1. Si4Sb3Br3 in P2_1/m: LDA (remark: doubtful: it includes the strain energy of another functional's geometry) ΔH_f -0.06 eV/atom
2. TaW2Nb in Pmmm: GGA-PBEsol ΔH_f -0.06 eV/atom
3. Sm3VSb5 in P6_3/mcm: GGA-PBE ΔH_f -0.75 eV/atom
4. Ni2SiO4 in Fd-3m, FM: r²SCAN (remark: doubtful: it includes the strain energy of another functional's geometry) ΔH_f -1.99 eV/atom [expt.: Ni2SiO4 (Fd-3m): formation enthalpy -1390 kJ/mol, or -2.058 eV/atom (powder, 298.15 K)]
5. W2MoSi6 in C222: GGA-PBEsol ΔH_f -0.44 eV/atom
6. ScTiCo4 in F-43m: r²SCAN (remark: doubtful: it includes the strain energy of another functional's geometry) ΔH_f -0.14 eV/atom
7. Mg7La in P4/mmm: GGA-PBEsol ΔH_f -0.03 eV/atom
8. GeSiCSn in Pmm2: rev-vdW-DF2 (remark: doubtful: it includes the strain energy of another functional's geometry) ΔH_f 0.51 eV/atom